Computed values

PBEsol predicts that perovskite ytterbium orthochromite (remark: doubtful; 4f levels left out; 4f moments left out) has a highest spin moment of any atom of 2.732 μ_B. Experimentally, it has an ordered moment of 2.8 μB (for Cr, 4.2 K).
r²SCAN predicts that a Nb-on-Co substitution (NbCo) in PtCoO$_{2}$ in R$\bar{3}$m, no. 166 (on 1 of 7 sublattice sites) has a highest spin moment of any atom of 0.283 μ_B.
HSE03 predicts that a (110)-oriented surface of Cs$_{2}$Rh$_{2}$NiS$_{4}$ in Fmmm, no. 69 (film 5.1 angstroms in thickness) has a highest spin moment of any atom of 0.922 μ_B.
r²SCAN gives Cr$_{3}$GaTiSe$_{8}$ in R3m, no. 160 a highest spin moment of any atom of 2.986 μ_B.
r2SCAN+D3(BJ) gives a Sb-on-Se substitution (SbSe) in wurtzite zinc monoselenide (on 1 of 18 sublattice sites) a highest spin moment of any atom of 0.212 μ_B.
PBEsol predicts that RaFeTeO6 in P312 has a highest spin moment of any atom of 1.629 μ_B.
r²SCAN predicts that La$_{2}$BiFeO$_{6}$ in R3, no. 146 (remark: doubtful: two programs disagree under PBEsol) has a highest spin moment of any atom of 4.072 μ_B.
r²SCAN predicts that Y4FeZn3 in P4/mmm has a highest spin moment of any atom of 2.823 μ_B.
SCAN+rVV10 predicts that a neutral vacant In site (VIn) in a sheet of InSiTe$_{3}$ (supercell size: 30 atoms) has a highest spin moment of any atom of 0.199 μ_B.
PBE0 gives NiTa2O6 in P42/mnm a highest spin moment of any atom of 1.760 μ_B. When it is measured, the ordered moment is 1.6 μB (for Ni, 1.5 K, neutron powder diffraction).
LDA+U predicts that Mg$_{5}$VO$_{6}$ in C2/m, no. 12 has a highest spin moment of any atom of 2.682 μ_B.
HLE16 predicts that a neutral vacant N site (VN) (site 1 of 8) in ScInAl$_{6}$N$_{8}$ in P3m1, no. 156 (supercell size: 64 atoms) has a highest spin moment of any atom of 0.106 μ_B.
r²SCAN gives EuBrI in Pnma, no. 62 a highest spin moment of any atom of 6.967 μ_B.
r²SCAN gives a (11$\bar{2}$0)-oriented surface of CsYMnBr$_{6}$ in P312, no. 149 (film 10.5 angstroms in thickness) a highest spin moment of any atom of 4.602 μ_B.
LDA+U predicts that RbMnCl$_{2}$Br in I4/mcm, no. 140 has a highest spin moment of any atom of 4.512 μ_B.
LDA predicts that a (100)-oriented surface of Mg$_{2}$MnSe$_{3}$ in Imm2, no. 44 (film 4.2 angstroms in thickness) (remark: not the ground state) has a highest spin moment of any atom of 4.583 μ_B.